Computed values

crystal  symmetry  system  method  remark  result  expt.
Li2CdSiSe4  I-42m  -  r²SCAN+rVV10  -  volume 24 Å³/atom  -
CaC2-type BaO2  -  -  r²SCAN (on a learned potential's structures, which DFT didn't relax again where its forces were small, with any size correction from that potential's own relaxations)  -  interstitial H migration barrier along the lowest-energy path 0.232 eV  -
ScNi2In2  P-3m1  (10-10) surface, no spin  DFT-r2SCAN  -  E_surf 1.3 J m-2  -
zinc-blende CdTe  -  F interstitial  r²SCAN, against HSE06's band edges  -  donor ionization energy ΔE_D from the conduction band edge 1.29 eV; acceptor ionization energy ΔE_A from the valence band edge 0.22 eV; deepest defect transition level, from the nearer of the VBM and CBM 0.22 eV  -
wolframite-type MgWO4  P2/c  -  r²SCAN+U  -  electronic dielectric constant 4.06; frequency of the lowest-lying optic mode at the zone centre 101 1/cm; maximum zone-center phonon frequency with LO-TO splitting 924 1/cm  -
LaRhGe2  Cmcm  -  DFT-r2SCAN  -  net magnetization 0.0 μB/atom  -
Pd5HgP  P4/mmm  -  DFT-r2SCAN  -  net magnetization 0.0 μB/atom  -
Cu3Au4  I4/mmm  -  DFT-r2SCAN  -  net magnetization 0.0 μB/atom  -
Ca2LaSnN  P4/mmm  neutral N vacancy  DFT-r2SCAN  -  M_tot(with vacancy) − M_tot(pristine) 0.00 Bohr magnetons  -
Ga2SiS  I-42d  -  G0W0 with spin-orbit coupling  -  calculated bandgap 2.2 eV  -
Mg2HgZnS4  I-42m  -  DFT-HSE06  -  calculated E_g (direct) 2.83 eV; calculated energy gap including spin-orbit interaction 2.81 eV  -
chalcopyrite BeGeN2(112) surface  -  -  DFT-r2SCAN  may be polar  E_surf 3.2 J m-2  -
Pb2Ti3O8  C2/m  -  r²SCAN+U  -  compression modulus 76 GPa  -
OF2  Pnma  -  HSE06+D3  -  formation energy per atom 0.0 eV per atom  -
Ag3AuTe2  I4132  -  DFT-HSE06  -  calculated E_g (direct) 0.63 eV; calculated energy gap including spin-orbit interaction 0.52 eV  band gap 0.58 eV (cubic petzite, powder, 300 K, UV-Vis-NIR diffuse reflectance)
rhombohedral Bi2Se3  -  -  QSGW with the vertex  -  vertex-corrected QSGW band gap 0.83 eV; E_g^dir (QSGW + vertex) 0.83 eV  band gap 0.35 eV (rhombohedral alpha), band gap 0.2 eV (trigonal layered, optical measurement)
HgP  R-3m  -  rev-vdW-DF2  -  net magnetization 0.0 μB/atom  -
InGa3As4  I-42m  (102) surface  RPBE  -  ΔE_H (RPBE) 0.59 eV; *OH adsorption energy ΔE from RPBE 0.76 eV; RPBE adsorption energy of H relative to that of OH -0.17 eV  -
Ta3W13  Amm2  -  DFT-r2SCAN  -  density 18.78 g/cm³; energy relative to competing phases 11 meV per atom; cohesive energy 8.04 eV per atom; DOS at E_F 0.34 per eV per atom  -
Cu2GeTeS2  Cc  -  r²SCANh  -  formation energy per atom -0.3 eV per atom  -
sodalite-type Ca4Al6O13  -  -  DFT-r2SCAN  -  compression modulus 101 GPa  -
ordered Cd0.8Zn0.2S  P6_3mc  -  DD-r²SCANH with spin-orbit coupling  -  smallest vertical gap relative to the band gap E_g, both from DD-r2SCANH 0.00 eV  -
ScMoSi  P-62m  -  DFT-r2SCAN  the magnetic order is undecided  largest atom-resolved magnetic moment 0.56 Bohr magnetons; J_s 0.17 T; absolute spin polarisation at the Fermi level 27 %; energy advantage of parallel spin alignment over the best alternative arrangement 3 meV per magnetic atom  -
V6OsSi  Pm-3  -  RPA on RPBE's orbitals, for r²SCAN's lowest face  -  RPA surface energy 2.83 J m-2  -
ordered Mg0.25Cd0.5Zn0.25Se  I-4  Ag atom occupying a Mg lattice site  the study of a defect (r²SCAN+rVV10, against HSE06's band edges, with one trapped carrier's self-interaction removed)  -  defect formation enthalpy at mid-gap E_F under the growth conditions most favourable to the defect 0.57 eV; mid-gap defect formation energy minimised over sites and allowed chemical potentials 0.57 eV  -
MgGa2SnN4  I-42m  -  QSGW  -  calculated bandgap 3.4 eV  -
Zr4ON  I4_1md  -  DFT-r2SCAN  -  formation energy per atom -1.7 eV per atom  -
Zn8Ti7TcN16  P1  -  DFT-r2SCAN  -  formation energy per atom -0.9 eV per atom  -
HgBiAs  P3m1  Ne interstitial  r²SCAN+rVV10  with the framework broken  binding energy E_b of one inserted Ne atom -0.98 eV  -
ZnAu2F8  P2_1/c  -  DFT-HSE06  -  calculated bandgap 3.9 eV  -
Ti2CrRh  P4/mmm  -  DFT-r2SCAN  -  volume 14 Å³/atom  -
LiAgTiF6  P321  -  DFT-r2SCAN  -  r2SCAN-calculated ε_inf 2.66  -